Q: What does r²SCAN give for TiRh3B [Pm-3m]?
A: The density is 9.209 g/cm³, the mean NN distance is 2.191 Å, the unit cell dimension a is 4.046 Å and the ⟨dNN⟩ (Ti site, 12-fold coordination) is 2.861 Å.

Q: What does r²SCAN give for Ga3AlPAs3 [Pmm2]?
A: The density is 4.609 g/cm³, the mean NN distance is 2.425 Å, the unit cell dimension a is 3.975 Å, the cell length b is 3.976 Å, the unit cell dimension c is 11.21 Å and the ⟨dNN⟩ (As site, 4-fold coordination) is 2.446 Å.

Q: What does PBEsol give for cubic caesium lead chloride (-3% biaxial strain in the (001) plane)?
A: The density is 4.438 g/cm³, the mean NN distance is 2.965 Å, the smallest first-neighbour distance of cesium is 3.844 Å, the maximum distance from Cs to its first-shell neighbors is 3.921 Å and the relative change in the (001) interplanar spacing is 0.871 %.
In the lab, unstrained CsPbCl3 (cubic perovskite, Pm-3m) shows a density of 4.168 g/cm³ (323 K, X-ray density).

Task: estimate the r2SCAN+rVV10 result for HNiO2 [Pmn21].
Answer: density 4.741 g/cm³, mean NN distance 1.428 Å, unit cell dimension a 2.773 Å, cell length b 5.713 Å, unit cell dimension c 4.055 Å and mean distance between the O site and its first-shell neighbors 1.765 Å
Experiment gives HNiO2 (β) a density of 4.6 g/cm³.

Task: estimate the r²SCAN result for Pd6Cu2B [Fm-3m].
Answer: density 10.34 g/cm³, mean NN distance 2.204 Å, unit cell dimension a 7.930 Å and ⟨dNN⟩ (Cu site, 12-fold coordination) 2.804 Å

Q: What does r²SCAN give for Co6Al5Ga3 [Pm] (Pm order with 58% unlike pairs)?
A: The density is 6.529 g/cm³, the mean NN distance is 2.406 Å, the unit cell dimension a is 6.819 Å, the cell length b is 3.995 Å, the unit cell dimension c is 6.936 Å and the interaxial angle β in the conventional cell is 110.1 deg.

Q: What does PBEsol give for IrAu7 [Fm-3m]?
A: The density is 19.67 g/cm³, the mean NN distance is 2.862 Å, the unit cell dimension a is 8.095 Å and the ⟨dNN⟩ (Au site, 12-fold coordination) is 2.862 Å.

Q: What does r²SCAN give for RhSn [Pm-3m]?
A: The density is 10.82 g/cm³, the mean NN distance is 2.806 Å, the unit cell dimension a is 3.240 Å and the shortest Rh nearest-neighbor distance is 2.806 Å.

Q: What does r²SCAN give for MgInAsSe [R3m]?
A: The density is 4.399 g/cm³, the mean NN distance is 2.608 Å, the unit cell dimension a is 4.272 Å, the unit cell dimension c is 20.99 Å and the ⟨dNN⟩ (Mg site, 4-fold coordination) is 2.606 Å.

Q: What does r²SCAN give for Ag2ZrSSe2 [Cmc21]?
A: The density is 5.390 g/cm³, the mean NN distance is 2.505 Å, the unit cell dimension a is 11.97 Å, the cell length b is 7.218 Å, the unit cell dimension c is 7.086 Å and the ⟨dNN⟩ (Zr site, 4-fold coordination) is 2.492 Å.

Task: estimate the r²SCAN result for Nb2MoAl7Co [Cm].
Answer: density 5.296 g/cm³, mean NN distance 2.630 Å, unit cell dimension a 9.275 Å, cell length b 3.702 Å, unit cell dimension c 9.979 Å and interaxial angle β in the conventional cell 104.2 deg

Q: What does r²SCAN give for magnetite (triiron tetraoxide) (-1% uniaxial strain along [110])?
A: The density is 5.267 g/cm³, the mean NN distance is 1.926 Å, the smallest first-neighbour distance of iron is 1.874 Å, the maximum distance from Fe to its first-shell neighbors is 2.077 Å and the average lateral strain is 0.644 %.
When unstrained Fe3O4 (Fd-3m) is measured, the density is 5.2 g/cm³ (293 K).

Q: What does PBEsol give for Ni3Pt4Cu [P4/mmm]?
A: The density is 16.35 g/cm³, the mean NN distance is 2.602 Å, the unit cell dimension a is 2.695 Å, the unit cell dimension c is 14.27 Å and the ⟨dNN⟩ (Ni site, 12-fold coordination) is 2.631 Å.

Task: estimate the r²SCAN result for Ni3AgSn3 [Cm].
Answer: density 8.847 g/cm³, mean NN distance 2.562 Å, unit cell dimension a 12.13 Å, cell length b 4.109 Å, unit cell dimension c 5.063 Å and interaxial angle β in the conventional cell 107.8 deg

Task: estimate the r²SCAN result for CsVS2O8 [C2/m].
Answer: density 3.370 g/cm³, mean NN distance 1.651 Å, unit cell dimension a 8.314 Å, cell length b 5.185 Å, unit cell dimension c 8.631 Å and interaxial angle β in the conventional cell 95.21 deg

Task: estimate the r²SCAN result for NbSn2 [I4/mmm].
Answer: density 8.812 g/cm³, mean NN distance 2.983 Å, unit cell dimension a 3.657 Å, unit cell dimension c 9.307 Å and shortest Sn nearest-neighbor distance 2.982 Å
Experimentally, NbSn2 (Fddd) has a density of 8.08 g/cm³.

Task: estimate the r²SCAN result for Al7As3P4 [R3m].
Answer: density 2.969 g/cm³, mean NN distance 2.393 Å, unit cell dimension a 3.931 Å, unit cell dimension c 67.41 Å and ⟨dNN⟩ (P site, 4-fold coordination) 2.388 Å

Task: estimate the r²SCAN result for CsCl-type AgLa.
Answer: density 7.383 g/cm³, mean NN distance 3.304 Å, unit cell dimension a 3.815 Å and ⟨dNN⟩ (Ag site, 8-fold coordination) 3.304 Å
Measurements on it find a = 3.76 Å (diffraction).

Q: What does PBEsol give for Rb2Zn2PAs [P3m1]?
A: The density is 3.880 g/cm³, the mean NN distance is 2.724 Å, the unit cell dimension a is 4.148 Å, the unit cell dimension c is 11.71 Å and the ⟨dNN⟩ (Zn site, 3-fold coordination) is 2.401 Å.

Task: estimate the HSE06+D3 result for Kr [Im-3m].
Answer: density 2.505 g/cm³, mean NN distance 4.163 Å, unit cell dimension a 4.807 Å and shortest Kr nearest-neighbor distance 4.163 Å
In the lab, Kr (solid, Fm-3m) shows a density of 3.092 g/cm³ (0 K).

Task: estimate the PBEsol result for MnRuSi4 [P4/mmm].
Answer: density 5.532 g/cm³, mean NN distance 2.367 Å, unit cell dimension a 2.795 Å, unit cell dimension c 10.31 Å and ⟨dNN⟩ (Ru site, 8-fold coordination) 2.479 Å

Q: What does PBEsol give for FeRh2Al [P4/mmm]?
A: The density is 9.190 g/cm³, the mean NN distance is 2.564 Å, the unit cell dimension a is 2.956 Å, the unit cell dimension c is 5.970 Å and the ⟨dNN⟩ (Al site, 14-fold coordination) is 2.734 Å.

Task: estimate the HSE06 result for NaGaW2O8 [P-3m1].
Answer: density 5.478 g/cm³, mean NN distance 1.849 Å, unit cell dimension a 5.660 Å, unit cell dimension c 6.428 Å and ⟨dNN⟩ (Ga site, 6-fold coordination) 1.957 Å

Task: estimate the r²SCAN result for Y8C2BiAs3 [Amm2].
Answer: density 5.742 g/cm³, mean NN distance 2.573 Å, unit cell dimension a 6.686 Å, cell length b 6.683 Å, unit cell dimension c 15.13 Å and ⟨dNN⟩ (As site, 9-fold coordination) 3.217 Å